## trigonal sodium nickel oxide (Na2NiO2) [P-3m1, no. 164]
vdW-DF-cx results
energy of formation: -1.0 eV per atom

## TaTiN2 [Imm2]
PBEsol results
remark: doubtful: it includes the strain energy of another functional's geometry
energy of formation: -1.4 eV per atom

## trigonal Al3NSb2 [P3m1, no. 156], -3.6% biaxial strain in the (0001) plane
PBEsol+D3(BJ) results
remark: doubtful
density of states at the Fermi level: 0.418 states/eV per atom

## rock-salt HfN
LDA results
bulk modulus: 309 GPa
measured: bulk modulus = 306 GPa (rock salt, from single-crystal elastic constants)

## CuZn2InSe4 [I-42m], at 1.5 GPa
PBE results
lattice constant a: 5.752 Å
lattice constant c: 11.53 Å
density: 5.439 g/cm³
mean distance to the nearest neighbour: 2.454 Å
shortest distance from Se to its first shell of neighbours: 2.413 Å
longest distance from Se to its first shell of neighbours: 2.619 Å

## NaCl-type SnSe, -2% biaxial strain in the (001) plane
r2SCAN results
volume: 26 Å³ per atom
measured: unstrained SnSe (Fm-3m): volume = 27.27 Å³/atom (diffraction)

## Bi3SbS6 [R-3m]
MACE-MPA-0+D3(BJ) (machine-learned potential) results
elastic constant C44: 16.16 GPa

## MoSeS [P-3m1], -1.5% uniaxial strain along [11-20]
rev-vdW-DF2 results
volume: 19 Å³ per atom

## SnC [P63mc], +4.5% shear strain between [1-100] and [11-20]
PBEsol results
calculated band gap: 0.7 eV

## trigonal Al2AsP [P3m1, no. 156], +1.5% biaxial strain in the (10-10) plane
PBE results
remark: without LO-TO splitting
top optical phonon: 394 cm⁻¹

## cristobalite-type GeO2 [P41212, no. 92], -1.2% biaxial strain in the (001) plane
PBEsol results
energy relative to the unstrained cell: 0.887 meV/atom
mean in-plane stress, positive in tension: -0.470 GPa

## Th2S3-type Ti2O3
PBEsol results
remark: doubtful: the gap is so narrow that the bands may be crossed or inverted
calculated smallest direct gap: 0.170 eV